DFT results

Crystal; Symmetry; System; Functional; Remark; Result; experiment
Gd2Pd3Ge2; Pmma; -; PBE+U; -; largest spin moment on one atom 6.940 μB; -
corundum vanadium(III) oxide; R-3c; -; PBE; -; largest spin moment on one atom 0.820 μB; ordered moment 1.2 μB (for V)
YMn2Al2; Imma; -; PBE; -; largest spin moment on one atom 0.000 μB; -
Na3TlNi4F12; Amm2; -; PBE+U; -; largest spin moment on one atom 1.830 μB; -
NaCrSe2; R-3m; +3% biaxial strain in the (0001) plane; PW91; -; "largest spin moment on one atom 3.355 μB; energy relative to the unstrained cell 12.41 meV/atom; mean in-plane stress, positive in tension 2.976 GPa"; unstrained NaCrSe2 (R-3m): ordered moment 2.3 μB (for Cr, neutron diffraction)
CoCrCl6; -; atomically thin sheet, +4% uniaxial strain along a shortest lattice vector, other dimensions held; LDA; -; largest spin moment on one atom 2.696 μB; -
strontium nickel tungstate; I4/m; -; PBE+U; -; largest spin moment on one atom 1.800 μB; ordered moment 1.9 μB (tetragonal B-site ordered double perovskite, for Ni, 1.5 K, neutron powder diffraction)
Co6AuGe4; R-3m; -; PBE; -; largest spin moment on one atom 0.560 μB; -
Nb2TiCrN4; P2/m; -; HSEsol; -; largest spin moment on one atom 2.381 μB; -
Sr5Co2MnO10; Cm; -; PBE+U; -; largest spin moment on one atom 3.590 μB; -
chromium tantalate; I4_1md; -; PBEsol; -; largest spin moment on one atom 2.740 μB; -
MnNiSb6; C2/m; -; PBE; -; largest spin moment on one atom 2.100 μB; -
GdVO3; P2_1/c; -; PBE+U; -; largest spin moment on one atom 6.840 μB; -
iron(II) chromite; Fd-3m; -2% biaxial strain in the (001) plane; PBEsol; -; "largest spin moment on one atom 2.989 μB; energy relative to the unstrained cell 6.291 meV/atom; mean in-plane stress, positive in tension -5.013 GPa"; -
CdNiVO4; Cmcm; -; PBE+U; -; largest spin moment on one atom 1.750 μB; -
HfVO4; P-4m2; -; r2SCAN0; -; largest spin moment on one atom 1.052 μB; -
CaMnAsBi; I4/mmm; +1.5% biaxial strain in the (001) plane; HSE03; -; largest spin moment on one atom 4.147 μB; -
Rb2Co4O7; C2/m; -; PBE+U; -; largest spin moment on one atom 2.880 μB; -
HfWV2O8; Pmmm; -; PBEsol; doubtful; largest spin moment on one atom 1.337 μB; -
KCrAs2S7; C2; -; PBE; -; largest spin moment on one atom 2.544 μB; -
BaMnS3; P6_3/mmc; -; r2SCAN; -; largest spin moment on one atom 3.091 μB; -
LiMnTiF6; P321; -; r2SCAN; -; largest spin moment on one atom 4.630 μB; -
Sc2MnS4; Fd-3m; +1.6% uniaxial strain along [001]; AM05+U; -; largest spin moment on one atom 4.524 μB; unstrained Sc2MnS4 (cubic spinel, Fd-3m): ordered moment 5.27 μB (single crystal, for Mn, 1.38 K, single-crystal neutron diffraction refinement)
cobalt chromite; F-43m; -; PBE; -; largest spin moment on one atom 2.817 μB; -